Formula  Symmetry  System  measured  Method  Remark  Result
Al₈Cu₂NiTi  No. 89  -  -  SevenNet-0 (machine-learned potential)  doubtful: it relaxed to a cell whose proportions differ from the given one's by over 8%  heat of formation -0.24 eV/atom
AlCGaO  No. 160  at 10 GPa  -  MACE-MPA-0 (machine-learned potential)  without LO-TO splitting  highest optical phonon frequency at Γ 725 cm⁻¹
pyrochlore Ir₂O₇Pb₂  -  -  -  HSE06@PBE  -  calculated direct gap Eg,dir 0.806 eV
CdMgO₆Zn₄  No. 10  +1.6% biaxial strain in the (001) plane  -  DFT-PBE  -  atomic volume 10.9 Å³ per atom
MoReS₄  No. 51  -  -  DFT (r2SCAN)  -  density of states N(E) averaged over approximately EF ± 0.4 eV 0.395 states/eV per atom
MoN₂Nb  No. 164  +1.2% biaxial strain in the (10-10) plane  -  DFT-PBE  -  density of states N(E) averaged over approximately EF ± 0.2 eV 0.427 states/eV per atom; ⟨vF⟩ 5.624 10⁵ m/s; strain energy per atom 6.444 meV/atom; average in-plane stress (tensile positive) 7.914 GPa
lithium gallium selenide  No. 46  -  -  DFT-PBEsol  doubtful: the gap is so narrow that the bands may be inverted  me* 0.12 m_0
cuprite (cuprous oxide)  -  -  -  CHGNet 0.3.0 (machine-learned potential)  -  wavenumber of the lowest-lying optical phonon at the Brillouin zone centre (negative if imaginary) 45.20 cm⁻¹
titanium monosilicide  No. 65  +2% uniaxial strain along [100]  unstrained TiSi (Pnma): density = 4.21 g/cm³ (X-ray)  DFT-PBE  -  lattice parameter along the a axis 3.730 Å; b-axis lattice constant 4.129 Å; unit cell dimension c 3.800 Å; D_calc 4.310 g/cm^3; average distance from each atom to its closest neighbor 2.663 Å; shortest Ti–X distance (X in the first shell) 2.663 Å
Al₄Co₂Ni  No. 8  -  -  r2SCAN+rVV10  doubtful: it includes the strain energy of another functional's geometry  heat of formation -0.44 eV/atom
AsBiSr₃  No. 221  at 3 GPa  -  DFT (r2SCAN)  -  lattice parameter along the a axis 5.693 Å; D_calc 4.920 g/cm^3; average distance from each atom to its closest neighbor 3.082 Å; shortest Sr–X distance (X in the first shell) 2.847 Å; maximum distance from Sr to its first-shell neighbors 2.847 Å; volume change -7.900 %
Ba₂O₆TiZr  No. 123  +1% uniaxial strain along [100]  -  LAK  -  calculated direct gap Eg,dir 2.930 eV
Ge3Si3C  Cm  -  -  DFT (LDA)  -  density of states N(E) averaged over approximately EF ± 0.4 eV 0.069 states/eV per atom
ErAgOS  I-4m2  -  -  hybrid DFT (HSE06)  -  calculated Eg 0.00 eV
HfZrN2  P4/mmm  -3% biaxial strain in the (001) plane  -  DFT (LDA)  -  density of states N(E) averaged over approximately EF ± 0.2 eV 0.285 states/eV per atom; ⟨vF⟩ 10.51 10⁵ m/s; strain energy per atom 51.59 meV/atom; average in-plane stress (tensile positive) -25.77 GPa
SSeSn  No. 10  +3% uniaxial strain along [001]  -  MACE-MPA-0+D3(BJ) (machine-learned potential)  -  wavenumber of the lowest-lying optical phonon at the Brillouin zone centre (negative if imaginary) 63.26 cm⁻¹
FSbSe₂Sr  No. 129  +1.2% biaxial strain in the (001) plane  unstrained FSbSe2Sr (P4/nmm): a = 4.193, c = 14.214 Å (powder diffraction)  PBE+D3(BJ)  -  lattice parameter along the a axis 4.125 Å; unit cell dimension c 14.11 Å; D_calc 5.342 g/cm^3; average distance from each atom to its closest neighbor 2.609 Å; shortest Sb–X distance (X in the first shell) 2.547 Å; maximum distance from Sb to its first-shell neighbors 2.547 Å
α-alane (aluminum hydride)  -  -2.4% biaxial strain in the (0001) plane  unstrained AlH3 (R-3c): a = 4.449, c = 11.804 Å (powder)  DFT-PBE  doubtful  lattice parameter along the a axis 4.383 Å
Sn3S4Se2  -  sheet  -  DFT-PBE  doubtful  ionization energy 6.26 eV
Rb2AgSb  Cmcm  +1.6% biaxial strain in the (100) plane  -  PET-OMat-S (machine-learned potential)  -  atomic volume 40.7 Å³ per atom
lanthanum copper oxysulfide  No. 129  -3% uniaxial strain along [110]  -  DFT-PBEsol  -  mean ε_trans 1.054 %
manganese selenide  No. 225  -  -  DFT-PBEsol  not the ground state  density of states N(E) averaged over approximately EF ± 0.2 eV 0.601 states/eV per atom; ⟨vF⟩ 5.602 10⁵ m/s; degree of spin polarisation around EF -23.52 %; largest local magnetic moment (spin contribution) 3.961 μB
CrFeAl2Ge2  P-4m2  +3% biaxial strain in the (100) plane  -  DFT-PBEsol  -  atomic volume 15.0 Å³ per atom
Nb2WCrN4  Amm2  -  -  optB88-vdW  doubtful: it includes the strain energy of another functional's geometry  relative energy E_rel (reference: Fmm2 ordering) 4.002 meV/atom
MoN₂Zr  No. 166  -  -  DFT (LDA)  -  density of states N(E) averaged over approximately EF ± 0.2 eV 0.557 states/eV per atom; ⟨vF⟩ 4.736 10⁵ m/s
HfN₄O₄TiW₂  No. 8  -  -  DFT-PBE  -  me* 0.55 m_0
AlAs₃In₂  No. 119  on the lattice of In2AlP3  -  DFT-PBEsol  -  calculated direct gap Eg,dir 0.883 eV
FePd₃  No. 166  on the lattice of Ni3Fe  unstrained FePd3 (Cu3Au type, Pm-3m): saturation moment per atom = 1.09 μB (0 K, ordered state)  revTPSS  -  magnetic moment per atom 0.79 Bohr magnetons per atom
Pb₂SSe  No. 123  +2.4% biaxial strain in the (110) plane  -  PBEsol+SOC  -  atomic volume 28.1 Å³ per atom
β-quartz germanium dioxide  -  -  GeO2 (amorphous): density = 3.638 g/cm³  DFT-PBE  -  D_calc 3.435 g/cm^3; average distance from each atom to its closest neighbor 1.752 Å; lattice parameter along the a axis 5.427 Å; unit cell dimension c 5.948 Å; shortest interatomic distance involving Ge 1.752 Å
GeMgO₄Zn₂  No. 8  on the lattice of MgCdZn2O4  -  DFT-PBE  -  calculated direct gap Eg,dir 1.821 eV
O₆Pb₂SnTi  No. 160  -  -  DFT-PBEsol  -  D_calc 8.662 g/cm^3; average distance from each atom to its closest neighbor 2.073 Å; lattice parameter along the a axis 5.669 Å; unit cell dimension c 13.99 Å; average distance from the Sn site to its 6 nearest neighbors 2.064 Å